r2SCAN+U predicts that MgFeGe2O6 (C2/c) has a calculated direct gap Eg^dir of 1.78 eV.
HSE predicts that LiTl2GaF6 (Fm-3m) has a calculated direct gap Eg^dir of 5.36 eV and a calculated electronic band gap Eg with SOC included of 5.16 eV.
r²SCAN gives Al2SnO5 (Cmcm) a calculated direct gap Eg^dir of 4.13 eV.
HSE predicts that Cd2ZnO3 (Imm2) has a calculated direct gap Eg^dir of 1.26 eV.
r²SCAN gives YNiO3 (Pnma) a calculated direct gap Eg^dir of 0.41 eV and a calculated electronic band gap Eg with SOC included of 0.22 eV.
HSE predicts that C4N4S3 (P2_1/m) has a calculated direct gap Eg^dir of 3.06 eV.
HSE gives irarsite (IrAsS) (P213) a calculated direct gap Eg^dir of 2.89 eV.
HSE predicts that MnTi2S6 (C2/m) has a calculated direct gap Eg^dir of 0.89 eV.
HSE gives Cu5Cr2O10 (P-1) a calculated direct gap Eg^dir of 1.58 eV.
HSE predicts that Zn3Al2Te6 (R3) has a calculated direct gap Eg^dir of 2.46 eV.
HSE gives two-layer pseudowollastonite (CaSiO3) (C2/c) a calculated direct gap Eg^dir of 6.58 eV.
HSE gives scheelite-type BaMoO4 (I4_1/a) a calculated direct gap Eg^dir of 5.59 eV and a calculated electronic band gap Eg with SOC included of 5.58 eV. Experimentally, it has an optical gap of 4.3 eV (scheelite, powder, solid-state synthesis at 900 C, crystallite size 154 nm, UV-Vis absorption) and an optical gap of 4.5 eV (scheelite, powder, ball-milled 5 h at 500 rpm, crystallite size 24 nm, UV-Vis absorption).
HSE predicts that monoclinic GeAs (C2/m) has a calculated direct gap Eg^dir of 0.74 eV and a calculated electronic band gap Eg with SOC included of 0.73 eV. Experiment gives GeAs (C2/m) a band gap of 0.8 eV (monoclinic layered, single crystal, 77 K, scanning tunnelling spectroscopy).
HSE gives KZnAs (P6_3/mmc) a calculated direct gap Eg^dir of 1.16 eV and a calculated electronic band gap Eg with SOC included of 1.06 eV.
HSE gives CaTeO3 (P2_1) a calculated direct gap Eg^dir of 4.42 eV.
HSE predicts that Na8As2Te (R-3m) has a calculated direct gap Eg^dir of 1.06 eV.
HSE predicts that Ca2Ta2O7 (Cmcm) has a calculated direct gap Eg^dir of 4.43 eV and a calculated electronic band gap Eg with SOC included of 4.41 eV.
HSEsol gives zircon-type LuVO4 (I41/amd) a calculated direct gap Eg^dir of 4.58 eV and a mass per unit volume of 6.43 g/cm^3. Experimentally, it has a band gap of 3.79 eV (normal-incidence reflectance maximum) and a density of 6.266 g/cm³ (zircon-type, single crystal, 296 K, X-ray density, single-crystal X-ray diffraction).
HSE predicts that CdGaSbTe (Pmn2_1) has a calculated direct gap Eg^dir of 0.94 eV, a mass per unit volume of 5.61 g/cm^3 and a decomposition energy ΔEd (compound minus competing phases) of 34 meV atom⁻¹.
HSE predicts that NaLiS (P4/nmm) has a calculated direct gap Eg^dir of 4.23 eV.
HSE predicts that Tl2ZrSe3 (P2_1/m) has a calculated direct gap Eg^dir of 1.04 eV and a calculated electronic band gap Eg with SOC included of 0.96 eV.
HSE gives CsNaZn3O4 (Cm) a calculated direct gap Eg^dir of 3.13 eV.
HSE gives double perovskite Sr2ScSbO6 (P2_1/c) a calculated direct gap Eg^dir of 5.71 eV.
HSE gives BaSi2O5 (C2/c) a calculated direct gap Eg^dir of 6.57 eV.
HSE predicts that CuMn2Ti3(PO4)6 (P1) has a calculated direct gap Eg^dir of 3.58 eV, a mass per unit volume of 3.33 g/cm^3 and a decomposition energy ΔEd (compound minus competing phases) of 27 meV atom⁻¹.
HSE predicts that γ-CuI (F-43m) has a calculated direct gap Eg^dir of 2.67 eV. In experiments on it, the band gap is 2.95 eV (298 K).
HSE gives ClF5 (Cmc2_1) a calculated direct gap Eg^dir of 5.33 eV.
HSE predicts that P4N4F8 (P2_1/c) has a calculated direct gap Eg^dir of 7.37 eV.
r2SCAN+U gives Ba3Cr2MoO9 (P63/mmc) a calculated direct gap Eg^dir of 1.67 eV.
HSE predicts that alpha-Sn2P2O7 (P2_1/c) has a calculated direct gap Eg^dir of 4.54 eV.
HSE predicts that Rb2TeS4 (C2/m) has a calculated direct gap Eg^dir of 2.46 eV and a calculated electronic band gap Eg with SOC included of 2.31 eV.
HSE gives Sc2GeTe4 (C2/m) a calculated direct gap Eg^dir of 1.27 eV and a calculated electronic band gap Eg with SOC included of 0.69 eV.